r2SCAN-L predicts that Ga3Al5As4Sb4 (R3m) (remark: doubtful: the gap is so narrow that the bands may be crossed or inverted) has a theoretical smallest direct gap of 0.122 eV. LDA gives Na3LiH4S4 (P1) (on the lattice of Na3LiH4Se4) a theoretical smallest direct gap of 2.816 eV. HSE06 gives Cu2CdSnS2Se2 (Fmm2) (on the lattice of Cu2CdGeS2Se2) a theoretical smallest direct gap of 0.999 eV. r2SCAN gives HfIrBi (F-43m) (on the lattice of HfCoBi) a theoretical smallest direct gap of 0.869 eV. HSE06 predicts that MgBeZnSe3 (P3m1) (+3.6% shear strain between [1-100] and [0001]) has a theoretical smallest direct gap of 3.191 eV. r2SCAN predicts that Zn5S4Te (I-4m2) has a theoretical smallest direct gap of 1.692 eV. DD-RSH-CAM gives Ba2TiPdO6 (Fm-3m) (on the lattice of Ba2ZrPdO6) a theoretical smallest direct gap of 2.057 eV. PBEsol0+SOC predicts that MgCd4O5 (I-4) (-0.75% uniaxial strain along [001]) has a theoretical smallest direct gap of 2.231 eV, an energy relative to the unstrained cell of 0.081 meV/atom and a uniaxial stress, positive in tension of -0.230 GPa. As measured, unstrained SiC (cubic, F-43m) has a smallest direct gap of 6.0 eV (300 K). evGW0@PBEsol gives 6H-silicon carbide (P63mc) (+2.4% biaxial strain in the (0001) plane, other dimensions held) a theoretical smallest direct gap of 4.119 eV. When Si0.2Ge0.8 (hexagonal (lonsdaleite, 2H) random alloy, P63/mmc) is measured, the band gap is 0.57 eV (nanostructure, 4 K, photoluminescence). r2SCAN predicts that Ge4Si (C2/m) has a theoretical smallest direct gap of 0.995 eV. DD-PBE0 gives MgC2 (P42/mnm) a theoretical smallest direct gap of 4.570 eV. revPBE0 gives In2Al3P5 (I-4m2) (on the lattice of In2Al3As5) a theoretical smallest direct gap of 2.785 eV. AK13 predicts that CsI2 (C2/m) has a theoretical smallest direct gap of 1.924 eV. DD-r2SCANH predicts that Ba2AuO2F (R-3m) has a theoretical smallest direct gap of 4.555 eV. Measurements on BN (hexagonal (h-BN), P63/mmc) find a smallest direct gap of 6.4 eV (film, 300 K, photocurrent spectroscopy). GLLB-SC gives BN (F-43m) (-1% biaxial strain in the (111) plane) a theoretical smallest direct gap of 11.19 eV. PBEsol predicts that Al2BPAs2 (P3m1) (at 6 GPa) has a theoretical smallest direct gap of 0.429 eV. DD-r2SCANH predicts that MgBe4S2Se3 (R3m) has a theoretical smallest direct gap of 5.314 eV. r2SCAN+D3(BJ)-ATM predicts that ZnHfSiO5 (C2/c) has a theoretical smallest direct gap of 4.386 eV. Measurements on unstrained TaNO (C2/m) find a smallest direct gap of 2.59 eV (powder, optical). LDA (VWN) predicts that TaNO (I41md) (-1.5% biaxial strain in the (001) plane) has a theoretical smallest direct gap of 1.941 eV. HSE06+D3 gives SrCaI4 (P2/m) (-1% biaxial strain in the (100) plane) a theoretical smallest direct gap of 4.733 eV, an energy relative to the unstrained cell of 0.850 meV/atom and a mean in-plane stress, positive in tension of -0.301 GPa. RS-DDH gives Ba2SrZnS4 (Cmmm) a theoretical smallest direct gap of 2.535 eV. HSE06 gives Sr2AlNbO6 (I4/m) a theoretical smallest direct gap of 4.570 eV. In the lab, unstrained BeTe (F-43m) shows a smallest direct gap of 4.2 eV. HSE06 gives BeTe (F-43m) (+1.2% biaxial strain in the (110) plane) a theoretical smallest direct gap of 4.296 eV. GFN1-xTB (tight binding) gives GeSi9 (R3m) a theoretical smallest direct gap of 1.151 eV. HSE06 predicts that ScTaN2O (Pmc21) has a theoretical smallest direct gap of 3.041 eV and a hole mass (harmonic mean over directions) of 0.656 m_e. GW (G0W0@PBE) predicts that Rb3BiSe4 (I-43m) has a theoretical smallest direct gap of 2.171 eV. HSE06 predicts that NaInSnF6 (P312) has a theoretical smallest direct gap of 4.639 eV. DD-RSH-CAM gives RbKAuAs (Ama2) (at 3 GPa) a theoretical smallest direct gap of 1.992 eV. LDA gives LiAgAl2S4 (I-4) a theoretical smallest direct gap of 2.735 eV. As measured, MoO3 (orthorhombic alpha-MoO3, Pnma) has a smallest direct gap of 3.2 eV (nanostructure, diffuse reflectance spectroscopy). PBEsol gives molybdenum trioxide (P63) (+2.4% biaxial strain in the (10-10) plane) a theoretical smallest direct gap of 2.391 eV. RS-DDH predicts that ScAlN2 (P3m1) (-2.4% biaxial strain in the (0001) plane, other dimensions held) has a theoretical smallest direct gap of 4.351 eV. HSE06 gives PbHg3TeSe3 (Cm) (on the lattice of CdHg3TeSe3) a theoretical smallest direct gap of 1.515 eV.